According to r2SCAN+rVV10, cubic SnSe2 [Pa-3] has an E − E_1T of 239.8 meV per atom.

According to PET-OMat-S (machine-learned potential), gamma-MoC (remark: without LO-TO splitting) has a highest Γ-point phonon frequency of 586 cm-1.

According to r2SCAN, TaNbN2 [Imm2] has a V/N of 10.8 Å^3/atom.

According to PET-OMat-S (machine-learned potential), monoclinic Ba3Pb3Ta4S16 [C2/m] has a V/N of 30.0 Å^3/atom.

According to PBEsol, Pb2Nb2O7 [Fd-3m] (remark: doubtful: it includes the strain energy of another functional's geometry) has a ΔEf of -2.19 eV/atom.

According to MACE-MPA-0 (machine-learned potential), hexagonal NdIr3B2 [P6/mmm] (-2.4% uniaxial strain along [11-20]) has a strain energy of 8.596 meV per atom and a uniaxial stress σ (positive in tension) of -8.432 GPa.

At the HSE06+SOC level, hexagonal TiC [P63mc] (on the lattice of SnC) shows a computed Eg^dir of 1.894 eV.

According to PET-OMat-S (machine-learned potential), trigonal Ag8Cu7Al [P3m1] (+1.5% uniaxial strain along [11-20]) has a strain energy of 0.776 meV per atom and a uniaxial stress σ (positive in tension) of 1.044 GPa.

According to PET-OMat-S (machine-learned potential), Tl2LiSbI6 [Fm-3m] has a lowest zone-centre optic mode frequency (negative when imaginary) of -38.73 cm-1.

At the GFN1-xTB (tight binding) level, cubic ordered Si0.25Ge0.75C [P-43m] (+1% uniaxial strain along [001]) shows a hole effective mass mh* harmonically averaged over directions of 0.652 m₀, a strain energy of 0.820 meV per atom and a uniaxial stress σ (positive in tension) of 2.197 GPa.

According to LDA, monoclinic ordered Sn0.25Si0.75O2 [C2/m] (remark: doubtful: it includes the strain energy of another functional's geometry) has a ΔEf of -2.79 eV/atom.

At the PBE level, monoclinic In2B3N3Sb2 [Cm] (at 5 GPa) shows a V/N of 16.0 Å^3/atom.

At the LDA level, GaB2N2P [P3m1] (at 5 GPa) shows a hole effective mass mh* harmonically averaged over directions of 0.376 m₀.

At the rSCAN level, orthorhombic Ta2WMo2 [Fmmm] (+3% biaxial strain in the (001) plane, other dimensions held) shows an electronic density of states near the Fermi level (within about 0.2 eV) of 0.595 states/eV per atom, a strain energy of 47.71 meV per atom and an average in-plane stress (tensile positive) of 14.45 GPa.

At the r2SCAN level, Hg2CrOF5 [P31] shows a largest local spin magnetic moment μ_spin of 2.860 Bohr magnetons.

At the SCAN level, orthorhombic BaPbTi2O6 [Amm2] (+1.5% biaxial strain in the (001) plane) shows a V/N of 13.0 Å^3/atom.

At the PBE level, NaH6TeO6F [R3] shows a V/N of 9.9 Å^3/atom.

According to SevenNet-0 (machine-learned potential), monoclinic ZrSi5N8 [Pm] has a ΔEf of -1.06 eV/atom.

At the HSE06@PBE level, monoclinic GeSi2N4 [P21/m] shows a computed Eg^dir of 5.017 eV.

At the r2SCAN level, monoclinic KV2MoO8 [C2/m] shows a magnetic moment of 0.00 μB/atom.

According to SevenNet-0 (machine-learned potential), monoclinic SbFeO2F2 [C2/c] (+2% biaxial strain in the (100) plane) has a strain energy of 3.702 meV per atom and an average in-plane stress (tensile positive) of 2.074 GPa.

According to LDA, monoclinic NiCu2Al [P2/m] (+0.5% biaxial strain in the (001) plane) has a computed band gap Eg of 0.00 eV.

At the r2SCAN level, half-Heusler ScAuSn [F-43m] shows a computed band gap Eg of 0.23 eV.

According to PBEsol, Hg2Zn3S4Se [R3m] has a unit cell dimension a of 3.940 Å, a cell length c of 49.55 Å, a theoretical density of 6.017 g cm⁻³ and an average nearest-neighbor distance of 2.394 Å.

According to r2SCAN, rhombohedral ordered Cd0.5Zn0.5SiO3 [R3] has a ΔEf of -2.30 eV/atom.

According to r2SCAN+rVV10, rhombohedral WSTe [R3m] has a V/N of 21.5 Å^3/atom.

According to PBE, monoclinic KSc2AgSe4 [P2/m] has a hole effective mass mh* harmonically averaged over directions of 0.347 m₀.

According to PBEsol, a nanosheet of ZrNCl (+1.5% uniaxial strain in its plane, at right angles to a shortest lattice vector) has a computed Eg^dir of 2.048 eV.

At the PBE level, T′-La2PdO4 [I4/mmm] (remark: doubtful) shows an electronic density of states near the Fermi level (within about 0.2 eV) of 0.333 states/eV per atom.

At the PBEsol level, YSc2InN4 [P2/m] (-0.5% uniaxial strain along [001]) shows a V/N of 12.4 Å^3/atom.

According to PBE0@PBE, tetragonal ordered Hf0.5Zr0.5O2 [P-4m2] (+1.6% biaxial strain in the (110) plane, other dimensions held) has a computed band gap Eg of 6.97 eV.

As measured, BaSnO3 (Pm-3m) has a bulk modulus of 176 GPa (cubic perovskite, powder, 300 K, high-pressure synchrotron x-ray diffraction). At the rigid-ion Morse (force field) level, cubic perovskite BaSnO3 shows a bulk modulus B0 of 154 GPa.